DFT results

Compound  Space group  System  Method  Cell volume per atom [Å³/atom]  expt.
GaSbO$_4$  P2$_1$/c  -  PBEsol  11  -
Ba$_4$SiGeO$_4$Se$_4$  Pm  -  vdW-DF2  25  -
TiZn$_2$Si  P4/mmm  -2% biaxial strain in the (001) plane  r²SCAN  14  -
D019 MoRh3  P63/mmc  -  TM  14  volume = 14.02 Å³/atom (diffraction)
Ga$_2$STe$_2$  Imm2  -  SCAN  29  -
PbHfO3  C2/m  -  HSE06  15  PbHfO3 (Pbam): volume = 14.12 Å³/atom (diffraction)
Rh$_2$CoAl$_3$  P4/mmm  -  PBEsol  13  -
MgLi$_2$SiTe$_4$  I$\bar{4}$2m  -  OFR2  29  -
Cu$_2$SiTe$_3$  Cmc2$_1$  -  PET-OMAD-S (machine-learned potential)  26  -
wurtzite SiGe  P6$_3$mc  -  WC  21  -
Ag$_2$TlPO$_4$  I$\bar{4}$2m  -  HSEsol  15  -
L-Mg$_2$NF  -  -1% biaxial strain in the (110) plane  PBEsol  11  unstrained Mg2NF (I41/amd): volume = 11.00 Å³/atom (diffraction)
GaAsSSe3  P1  -  PBEsol  25  -
Sc$_4$Au$_3$In  R$\bar{3}$m  -  PET-OMat-S (machine-learned potential)  20  -
Ta$_5$VPd$_4$  Cmmm  -  r²SCAN  16  -
Sr$_3$CaCl$_8$  I4/mmm  -  SOGGA  27  -
Hf2S  P63/mmc  -1.5% biaxial strain in the (0001) plane  MS-B86bl  19  -
PtTlF$_6$  C2/m  -  optB88-vdW  14  -
Ca$_6$CuAu$_2$Bi$_3$  Immm  -  optB88-vdW  27  -
Ba$_4$Ge$_3$O$_{10}$  I4/mmm  -  MACE-MPA-0 (machine-learned potential)  14  -
BaAu$_2$Ga$_2$  I4/mmm  +1.5% uniaxial strain along [001]  HSE12  24  -
Ru$_2$PtAl$_3$  Cmmm  -  HSE03  13  -
Sr$_3$CaBr$_8$  I4/mmm  +1.5% uniaxial strain along [001]  r²SCAN  33  -
K$_6$Ag$_2$IBr$_3$  C2  -  r²SCAN  39  -